Calculated properties

According to r2SCAN+rVV10, Tl₂SnAs₂O₆ in P3̄m1 has a calculated electronic band gap of 2.73 eV.

According to r²SCAN, Mn4VN5 in I4/m has a calculated electronic band gap of 0.00 eV.

According to DD-r2SCANH with spin-orbit coupling, SrSnF₆ in R3̄ has a calculated electronic band gap of 11.01 eV.

At the r²SCAN level, Mo₃Pt₃C in C2/m shows a calculated electronic band gap of 0.00 eV.

According to DD-r2SCANH with spin-orbit coupling, Mo₄SiSe₈ in F4̄3m has a calculated electronic band gap of 0.98 eV.

At the HSE level, MnSc₂Se₂S₂ in Cm shows a calculated electronic band gap of 1.77 eV.

In the lab, Sr3SiO (Pnma) shows a band gap of 0.84 eV (powder, diffuse reflectance). According to HSE, Sr₃SiO in P6₃/m has a calculated electronic band gap of 1.55 eV.

At the DD-RSH-CAM with spin-orbit coupling level, SrLuMgGa₂Se₆F in P312 shows a calculated electronic band gap of 3.26 eV.

According to HSE, PbB2O4 in Pbcn has a calculated electronic band gap of 4.67 eV.

According to G0W0 with spin-orbit coupling, SrO3 in Aea2 has a calculated electronic band gap of 5.84 eV.

At the DD-r2SCANH level, Li₅AlO₄ in Pmmn shows a calculated electronic band gap of 9.04 eV.

At the HSE level, Ca5Ge2Po2 in I41/acd shows a calculated electronic band gap of 1.42 eV.

According to HSE, CsTbBr₄ in P1̄ (remark: 4f levels left out) has a calculated electronic band gap of 4.91 eV.

At the HSE level, Sr₉Bi₂Te₆ in P2₁/c shows a calculated electronic band gap of 1.55 eV.

When SrTa2O6 (phase not stated) is measured, the band gap is 4.4 eV (powder). According to HSE, SrTa₂O₆ in Pbcn has a calculated electronic band gap of 6.02 eV.

At the r²SCAN level, Rb₂Se in Pnma shows a calculated electronic band gap of 2.29 eV.

According to HSE, CaSc2Se4 in R-3m has a calculated electronic band gap of 2.25 eV.

At the r2SCAN+rVV10 level, NiPd₂Au₂ in I4/mmm shows a calculated electronic band gap of 0.00 eV.

At the DD-r2SCANH with spin-orbit coupling level, LuBiO₄ in P4/nbm shows a calculated electronic band gap of 2.75 eV.

At the HSE level, olivine-type Ca₂SiS₄ shows a calculated electronic band gap of 4.25 eV.

At the DD-r2SCANH with spin-orbit coupling level, LiBaSrBiSe in P6₃mc shows a calculated electronic band gap of 1.10 eV.

As measured, AlP (F-43m) has a band gap of 2.45 eV (300 K, indirect absorption edge). According to HSE, AlP in P4₂/mnm has a calculated electronic band gap of 2.52 eV.

At the HSE level, GaSbO₄ in I4₁md shows a calculated electronic band gap of 2.91 eV.

According to HSE, Ga₅As₃S₃ in Pna2₁ has a calculated electronic band gap of 2.34 eV.

When Na2Ti3O7 (P21/m) is measured, the optical gap is 3.7 eV (pristine, undoped, UV-vis diffuse reflectance). According to DD-r2SCANH, Na₂Ti₃O₇ in P2₁/m has a calculated electronic band gap of 5.89 eV.

At the HSE level, Rb15Ag8Tb8CuCl48 in Fmm2 (remark: 4f levels left out) shows a calculated electronic band gap of 4.04 eV.

At the HSE level, Pt₂CuIn in P4/mmm shows a calculated electronic band gap of 0.00 eV.

According to r2SCAN+rVV10, NaGaTe₂ in I4̄2d has a calculated electronic band gap of 1.97 eV.

At the HSE level, Ca₄Bi₉CdSbO₃₀ in P312 shows a calculated electronic band gap of 2.38 eV.

According to HSE, ZnAl₂GeAs₄ in P4̄2m has a calculated electronic band gap of 0.44 eV.

At the HSE level, CaAlSnN₃ in R3m shows a calculated electronic band gap of 3.46 eV.

At the HSE level, KBaSrYTi4O12 in P2/c shows a calculated electronic band gap of 5.92 eV.